Computed values

[PBE+D3(BJ)] W2Mo2S5Te3 (Cm), -1.5% biaxial strain in the (010) plane: lattice constant a = 15.62 Å, lattice constant b = 3.298 Å, lattice constant c = 11.07 Å, density = 7.529 g/cm³, mean distance to the nearest neighbour = 2.466 Å, shortest distance from Mo to its first shell of neighbours = 2.390 Å
[GGA-PBE] AuPtVSi3 (#26): lattice constant a = 3.533 Å, lattice constant b = 9.157 Å, lattice constant c = 5.520 Å
[r²SCAN] Ru3Mo (#156), +1% strain applied along the [0001] axis: lattice constant a = 2.721 Å, lattice constant c = 35.35 Å, density = 11.70 g/cm³, mean distance to the nearest neighbour = 2.679 Å, shortest distance from Mo to its first shell of neighbours = 2.715 Å, longest distance from Mo to its first shell of neighbours = 2.972 Å
[r²SCAN] WC-type niobium(III) nitride: lattice constant a = 2.953 Å, lattice constant c = 2.876 Å, density = 8.174 g/cm³, mean distance to the nearest neighbour = 2.230 Å, shortest distance from N to its first shell of neighbours = 2.230 Å, longest distance from N to its first shell of neighbours = 2.230 Å [observed: a = 2.94, c = 2.79 Å (diffraction); NbN (hexagonal): density 8.4 g/cm³]
[GGA-PBE] Rb2NiTe2 (Immm), -2% uniaxial strain along [010]: lattice constant a = 3.922 Å, lattice constant b = 8.018 Å, lattice constant c = 10.97 Å, density = 4.666 g/cm³, mean distance to the nearest neighbour = 3.016 Å, shortest distance from Rb to its first shell of neighbours = 3.696 Å
[GGA-PBE] Ga4PAs3 (Cm): lattice constant a = 13.33 Å, lattice constant b = 4.024 Å, lattice constant c = 6.961 Å, density = 4.829 g/cm³, mean distance to the nearest neighbour = 2.437 Å, β of the conventional cell = 100.1 °
[GGA-PBE] Ge2Si3 (Cm): lattice constant a = 13.09 Å, lattice constant b = 3.952 Å, lattice constant c = 9.670 Å, density = 3.503 g/cm³, mean distance to the nearest neighbour = 2.393 Å, β of the conventional cell = 119.5 °
[GGA-PBEsol] SnTiS4 (#74): lattice constant a = 6.853 Å, lattice constant b = 7.304 Å, lattice constant c = 10.16 Å, density = 3.851 g/cm³, mean distance to the nearest neighbour = 2.454 Å, shortest distance from Sn to its first shell of neighbours = 2.544 Å
[GGA-PBEsol] ZnMg3O4 (#221): lattice constant a = 4.228 Å, density = 4.444 g/cm³, mean distance to the nearest neighbour = 2.114 Å, shortest distance from Mg to its first shell of neighbours = 2.114 Å, longest distance from Mg to its first shell of neighbours = 2.114 Å
[r²SCAN] Zn5Se3Te2 (Imm2), -1% uniaxial strain along [001]: lattice constant a = 4.154 Å, lattice constant b = 20.78 Å, lattice constant c = 5.761 Å, density = 5.469 g/cm³, mean distance to the nearest neighbour = 2.486 Å, shortest distance from Zn to its first shell of neighbours = 2.449 Å
[GGA-PBEsol] Ru2Sr3O5Br2 (#139), +3% (001) biaxial strain: lattice constant a = 4.082 Å, lattice constant c = 24.01 Å, density = 5.850 g/cm³, mean distance to the nearest neighbour = 2.298 Å, shortest distance from Sr to its first shell of neighbours = 2.511 Å, longest distance from Sr to its first shell of neighbours = 2.912 Å
[r²SCAN] CuMg2 (#180), -1% strain applied along the [1-100] axis: lattice constant a = 5.186 Å, lattice constant c = 13.52 Å, density = 3.526 g/cm³, mean distance to the nearest neighbour = 2.667 Å, shortest distance from Cu to its first shell of neighbours = 2.593 Å, longest distance from Cu to its first shell of neighbours = 2.721 Å
[GGA-PBEsol] MoNbN2 (#187), at 2.5 GPa: lattice constant a = 2.885 Å, lattice constant c = 5.661 Å, density = 8.829 g/cm³, mean distance to the nearest neighbour = 2.177 Å, shortest distance from Nb to its first shell of neighbours = 2.204 Å, longest distance from Nb to its first shell of neighbours = 2.204 Å
[GGA-PBEsol] Ga4In2NSb5 (#156): lattice constant a = 4.243 Å, lattice constant c = 21.23 Å, density = 5.675 g/cm³, mean distance to the nearest neighbour = 2.524 Å
[GGA-PBE] In3CoHo8 (#186): lattice constant a = 10.32 Å, lattice constant c = 6.983 Å [observed: a = 10.286, c = 6.903 Å (X-ray powder diffraction)]
[GGA-PBE] Zr4HfN5 (#166), -1.5% strain applied along the [0001] axis: lattice constant a = 3.252 Å, lattice constant c = 39.22 Å, density = 8.505 g/cm³, mean distance to the nearest neighbour = 2.278 Å, shortest distance from Hf to its first shell of neighbours = 2.256 Å, longest distance from Hf to its first shell of neighbours = 2.256 Å
[GGA-PBEsol] L10-ordered GaMn, +0.5% (001) biaxial strain: lattice constant a = 2.700 Å, lattice constant c = 3.558 Å, density = 7.978 g/cm³, mean distance to the nearest neighbour = 2.610 Å, shortest distance from Mn to its first shell of neighbours = 2.610 Å, longest distance from Mn to its first shell of neighbours = 2.700 Å
[GGA-PBE] Pt2Ni2GeSi3 (P4mm): lattice constant a = 3.358 Å, lattice constant c = 9.822 Å, density = 9.962 g/cm³, mean distance to the nearest neighbour = 2.351 Å, shortest distance from Pt to its first shell of neighbours = 2.405 Å, longest distance from Pt to its first shell of neighbours = 2.977 Å
[PBE+U] V2ZnBa3O9 (#164): lattice constant a = 5.683 Å, lattice constant c = 6.981 Å
[GGA-PBE] KZnP (P63/mmc), -1% biaxial strain in the (0001) plane: lattice constant a = 4.053 Å, lattice constant c = 10.27 Å, density = 3.079 g/cm³, mean distance to the nearest neighbour = 2.718 Å, shortest distance from K to its first shell of neighbours = 3.474 Å, longest distance from K to its first shell of neighbours = 3.474 Å [observed: unstrained KZnP (P63/mmc): a = 4.09, c = 10.14 Å (diffraction)]
[rev-vdW-DF2] AlBN2 (P-6m2): lattice constant a = 2.879 Å, lattice constant c = 6.922 Å, density = 2.200 g/cm³, mean distance to the nearest neighbour = 1.662 Å
[DFT-LDA] Hf2SrCaO6 (#123), at 12 GPa: lattice constant a = 3.979 Å, lattice constant c = 7.958 Å, density = 7.652 g/cm³, mean distance to the nearest neighbour = 2.149 Å, mean distance from the Ca site to its 12 nearest neighbours = 2.798 Å
[GGA-PBEsol] YCI, two-dimensional structure: lattice constant a = 3.835 Å, lattice constant b = 7.171 Å, mean distance to the nearest neighbour = 2.238 Å, height between the outermost atoms = 6.911 Å, shortest distance from C to its first shell of neighbours = 1.327 Å, longest distance from C to its first shell of neighbours = 1.327 Å
[GGA-PBE] NiPdSi2 (#31), -3% (100) biaxial strain: lattice constant a = 3.551 Å, lattice constant b = 5.271 Å, lattice constant c = 5.743 Å, density = 6.838 g/cm³, mean distance to the nearest neighbour = 2.345 Å, shortest distance from Ni to its first shell of neighbours = 2.352 Å
[GGA-PBEsol] GeSi4 (#160), -0.75% (0001) biaxial strain: lattice constant a = 3.844 Å, lattice constant c = 47.55 Å, density = 3.029 g/cm³, mean distance to the nearest neighbour = 2.354 Å, shortest distance from Si to its first shell of neighbours = 2.347 Å, longest distance from Si to its first shell of neighbours = 2.398 Å
[GGA-PBE] InOF (Fddd), -0.75% biaxial strain in the (010) plane: lattice constant a = 7.088 Å, lattice constant b = 8.540 Å, lattice constant c = 10.24 Å, density = 6.419 g/cm³, mean distance to the nearest neighbour = 2.159 Å, shortest distance from F to its first shell of neighbours = 2.157 Å [observed: InOF (Fddd): a = 7.039, b = 8.356, c = 10.186 Å (diffraction, on the paper's own axes); unstrained InOF (Fddd): density 6.6 g/cm³]
[r²SCAN] PbCdSeTe (R3m), -1.5% uniaxial strain along [11-20]: lattice constant a = 4.328 Å, lattice constant c = 21.32 Å, density = 7.655 g/cm³, mean distance to the nearest neighbour = 2.969 Å, shortest distance from Pb to its first shell of neighbours = 3.099 Å, longest distance from Pb to its first shell of neighbours = 3.208 Å
[GGA-PBE] Ga3AsSb2 (#44): lattice constant a = 4.288 Å, lattice constant b = 12.85 Å, lattice constant c = 6.053 Å, density = 5.253 g/cm³, mean distance to the nearest neighbour = 2.561 Å
[GGA-PBEsol] WTaC2 (#123): lattice constant a = 3.111 Å, lattice constant c = 4.385 Å, density = 15.21 g/cm³, mean distance to the nearest neighbour = 2.193 Å, shortest distance from W to its first shell of neighbours = 2.193 Å, longest distance from W to its first shell of neighbours = 2.200 Å
[PBE+D3(BJ)] AlB3N4 (C2/m): lattice constant a = 26.75 Å, lattice constant b = 2.609 Å, lattice constant c = 4.464 Å, density = 2.465 g/cm³, mean distance to the nearest neighbour = 1.498 Å, β of the conventional cell = 93.45 °
[r²SCAN] GaAlCs2S4 (#5), +2.4% (001) biaxial strain: lattice constant a = 7.699 Å, lattice constant b = 12.67 Å, lattice constant c = 5.823 Å, density = 3.125 g/cm³, mean distance to the nearest neighbour = 2.620 Å, shortest distance from Al to its first shell of neighbours = 2.258 Å
[r2SCAN+D3(BJ)] Mo3WS6Se2 (#8), at 6 GPa: lattice constant a = 24.32 Å, lattice constant b = 3.152 Å, lattice constant c = 5.457 Å, density = 6.692 g/cm³, mean distance to the nearest neighbour = 2.403 Å, shortest distance from Mo to its first shell of neighbours = 2.381 Å